Simulation summary

Compound & Symmetry & System & Functional & Remark & Result & measured \\
\hline
(11$\bar{2}$0)-oriented wurtzite CdO surface & - & 3.6 Å thick film & r2SCAN+rVV10 & - & electron affinity 4.38 eV & - \\
ordered CaSn$_{0.5}$Ge$_{0.5}$ & Amm2 & - & GGA-PBE & - & lattice constant a 4.208 Å; lattice constant b 4.715 Å; lattice constant c 11.29 Å; density 4.026 g/cm³; mean distance to the nearest neighbour 2.975 Å; shortest distance between two atoms 2.787 Å & - \\
Ni5Au7AgIn3 & Amm2 & As substituting for In (next to 10 Au and 2 Ni), 1 in 6 & r²SCAN & doubtful: it includes the strain energy of another functional's geometry & substitution energy 1.31 eV & - \\
ordered BaSn$_{0.5}$Ge$_{2.5}$ & Amm2 & - & r²SCAN & - & density of states within about 0.4 eV of the Fermi level 0.303 states/eV per atom & - \\
(001)-oriented orthorhombic NiSi surface & Pnma & 13.8 Å thick film & GGA-PBEsol & - & mean distance to the nearest neighbour 2.261 Å; distance between the film's outermost nuclei 12.34 Å; shortest distance between two atoms 2.224 Å & - \\
dhcp Al & P63/mmc & neutral Al interstitial, 48-atom cell & GGA-PBEsol & - & largest shift of a host atom 1.168 Å & - \\
N$_{4}$Nb$_{2}$TaZr & P3m1 & - & GGA-PBEsol & - & lowest optical phonon at the zone centre (negative if imaginary) 100.7 cm⁻¹ & - \\
AsBGaP & P3m1 & neutral phosphorus antisite on the boron site, periodic cell with 36 atoms & GGA-PBEsol & - & density of states within about 0.4 eV of the Fermi level 0.160 states/eV per atom & - \\
(11$\bar{2}$0)-oriented PbSeSnTe surface & R3m & 4.4 Å thick film & GGA-PBE & doubtful: it includes the strain energy of another functional's geometry & surface energy 0.15 J/m2 & - \\
LiTi3S6 & P-3m1 & Sn substituting for Ti (site 2 of 2), 1 in 9 & PBE+D3(BJ) & - & substitution energy 3.65 eV & - \\
Ge$_{2}$Si$_{3}$Sn & P3m1 & - & GGA-PBEsol & - & energy of formation 0.08 eV/atom & - \\
1T-SSeSn & - & freestanding sheet, thickness of 4 layers & HSE06@PBE & - & calculated band gap 1.06 eV & SSeSn (alloy, P-3m1): band gap 1.59 eV (nanostructure, diffuse reflectance) \\